{"formula": "VPt7", "sg": "Fm-3m, #225", "xc": "PET-OMat-S (machine-learned potential)", "mean atomic volume [Å³ per atom]": 15.4}
{"formula": "Ga2BN3", "sg": "Imm2", "case": "at 7.5 GPa", "xc": "r2SCAN meta-GGA", "electron effective mass [mₑ]": 0.30}
{"formula": "YGa", "sg": "Cmcm, #63", "case": "uniaxially strained by -2% along [100]", "xc": "r2SCAN meta-GGA", "unit-cell parameter a [Å]": 4.252, "lattice parameter b [Å]": 10.89, "c lattice constant [Å]": 4.095, "density ρ [g/cm^3]": 5.558, "mean nearest-neighbour (NN) spacing [Å]": 2.821, "shortest Ga nearest-neighbour distance [Å]": 2.607, "expt.": "YGa (Cmcm): a = 4.302, b = 10.86, c = 4.073 Å (on the paper's own axes)"}
{"formula": "SrCaMgAl7", "sg": "P-4m2", "xc": "PET-OMat-S (machine-learned potential)", "C44 [GPa]": 17.42, "Hill-averaged Poisson ratio": 0.296, "longitudinal sound velocity vl (polycrystalline) [km/s]": 5.708, "speed of sound (shear waves, polycrystal) [km/s]": 3.074, "elastic-constant Debye temperature TD [K]": 362.2}
{"formula": "CCl3F3Ge", "sg": "C2/m", "case": "+3% uniaxial strain along [100], other dimensions held", "xc": "HSE06+D3", "mean nearest-neighbour (NN) spacing [Å]": 1.713, "shortest F nearest-neighbour distance [Å]": 1.341, "d_max from F to its first coordination shell [Å]": 1.344}
{"formula": "Sc4AuNi2Zn", "sg": "R-3m, #166", "xc": "DFT (PBEsol)", "density of states within about 0.2 eV of the Fermi energy [states/eV per atom]": 0.769, "isotropic shear modulus μ (Hill approximation) [GPa]": 36.88, "VRH-averaged elastic modulus E [GPa]": 99.34, "C11 [GPa]": 163.9, "C12 [GPa]": 84.22, "C13 [GPa]": 79.94}
{"formula": "Hg5ZnSe5Te", "sg": "P3, #143", "xc": "r2SCAN meta-GGA", "unit-cell parameter a [Å]": 7.539, "c lattice constant [Å]": 7.148, "density ρ [g/cm^3]": 7.509, "mean nearest-neighbour (NN) spacing [Å]": 2.608, "shortest Zn nearest-neighbour distance [Å]": 2.482, "d_max from Zn to its first coordination shell [Å]": 2.484}
{"formula": "h-BN", "sg": "P63/mmc", "case": "-2.4% uniaxial strain along [1-100]", "xc": "GW (G0W0 from PBE)", "calculated Eg^dir [eV]": 5.186, "expt.": "BN (hexagonal layered, P63/mmc): smallest direct gap 6.36 eV (film, 300 K, photocurrent excitation spectroscopy)"}
{"formula": "C14H8Se2", "sg": "P21/c, #14", "case": "(100) in-plane biaxial strain of +2%", "xc": "rVV10", "energy relative to the unstrained structure [meV atom⁻¹]": 0.668, "average in-plane normal stress (+ tensile, − compressive) [GPa]": 0.418}
{"formula": "Co4Ga3Ge", "sg": "R-3m, #166", "xc": "MACE-MPA-0 (machine-learned potential)", "softest optical mode frequency at q = 0 (negative if unstable) [cm⁻¹]": 105.1}
{"formula": "AlB2N3", "sg": "C2/m, #12", "case": "at a pressure of 1 GPa", "xc": "r2SCAN+rVV10", "unit-cell parameter a [Å]": 13.43, "lattice parameter b [Å]": 2.657, "c lattice constant [Å]": 8.007, "density ρ [g/cm^3]": 2.502, "mean nearest-neighbour (NN) spacing [Å]": 1.485, "shortest N nearest-neighbour distance [Å]": 1.408}
{"formula": "EuLiTeF", "sg": "P4/nmm, #129", "xc": "DFT (PBEsol)", "E_form [eV atom⁻¹]": -2.24}
{"formula": "CoGe2", "sg": "P42/mnm, #136", "case": "(001) in-plane biaxial strain of +3%", "xc": "AM05", "mean atomic volume [Å³ per atom]": 16.7}
{"formula": "BaIr2Sn5", "sg": "Immm, #71", "xc": "MACE-MPA-0 (machine-learned potential)", "E_form [eV atom⁻¹]": -0.34}
{"formula": "Rb3NbO4", "sg": "I-42m, #121", "case": "(100) in-plane biaxial strain of +4.5%", "xc": "SevenNet-l3i5+D3(BJ) (machine-learned potential)", "energy relative to the unstrained structure [meV atom⁻¹]": 9.580, "average in-plane normal stress (+ tensile, − compressive) [GPa]": 1.425}
{"formula": "CsZnP", "sg": "P-6m2", "xc": "mTASK", "electron effective mass [mₑ]": 0.39}
{"formula": "Sr3Zn", "sg": "P4/mmm, #123", "case": "(001) in-plane biaxial strain of +2%", "xc": "DFT (PBEsol)", "density of states within about 0.2 eV of the Fermi energy [states/eV per atom]": 0.937, "avg. Fermi velocity vF [10⁵ m/s]": 3.349, "energy relative to the unstrained structure [meV atom⁻¹]": 2.122, "average in-plane normal stress (+ tensile, − compressive) [GPa]": 0.570}
{"formula": "Mg2TaN3", "sg": "Cmce, #64", "xc": "DSH", "calculated Eg^dir [eV]": 2.943}
{"formula": "CuO", "sg": "R3m, #160", "xc": "LAK", "density of states within about 0.2 eV of the Fermi energy [states/eV per atom]": 1.142}
{"formula": "MgNi5Al2", "sg": "I4/mmm, #139", "case": "lattice fixed to that of MgPt5Al2", "xc": "DFT (PBEsol)", "remark": "doubtful: the average over energy may be far from the value at the Fermi level itself, and can even change the other way", "density of states within about 0.2 eV of the Fermi energy [states/eV per atom]": 0.736}
{"formula": "LaFeIrSi2", "sg": "F222", "case": "F222 order", "xc": "PET-OMat-S (machine-learned potential)", "bulk modulus K [GPa]": 127}
{"formula": "Co2Pt2Fe", "sg": "Imm2, #44", "xc": "PET-OMat-S (machine-learned potential)", "softest optical mode frequency at q = 0 (negative if unstable) [cm⁻¹]": 90.70}
{"formula": "HgCd2SnS4", "sg": "Cmmm", "case": "on the lattice of HgPb2SnS4", "xc": "r2SCAN meta-GGA", "density of states within about 0.2 eV of the Fermi energy [states/eV per atom]": 0.180}
{"formula": "BeHg3S4", "sg": "P-43m", "case": "-1.2% biaxial strain in the (001) plane", "xc": "HSE06 hybrid DFT", "calculated Eg [eV]": 1.35}
{"formula": "Ti6PtIn", "sg": "Pm-3, #200", "xc": "HSE06 hybrid DFT", "bulk modulus K [GPa]": 146}
{"formula": "PbRuO3", "sg": "P21/m", "case": "at 8 GPa", "xc": "r2SCAN+D3(BJ)", "mean atomic volume [Å³ per atom]": 12.2}
{"formula": "Ga2AlPAs2", "sg": "Imm2", "case": "-3% biaxial strain in the (010) plane, other dimensions held", "xc": "GW (G0W0 from PBEsol)", "calculated Eg [eV]": 1.54}
{"formula": "Mn2Fe3Ga4", "sg": "P-3m1, #164", "case": "at a pressure of 12 GPa", "xc": "r2SCAN meta-GGA", "magnetic moment [μ_B/atom]": 1.46}
{"formula": "Zn2SSe", "sg": "Cm", "case": "Cm order with 61% unlike pairs", "xc": "r2SCAN meta-GGA", "energy measured from that of the Cm ordering with an unlike-pair fraction of 44% [meV atom⁻¹]": -3.145}
{"formula": "Sc2Ti2BiSb", "sg": "I4mm", "xc": "DFT (PBEsol)", "E_form [eV atom⁻¹]": -0.61}
{"formula": "TaRu7", "sg": "Fm-3m, #225", "xc": "DFT-LDA", "calculated Eg [eV]": 0.00}
{"formula": "Y2Sc2O", "sg": "P4/mmm, #123", "case": "at a pressure of 8 GPa", "xc": "r2SCAN meta-GGA", "ΔV/V0 [%]": -9.502}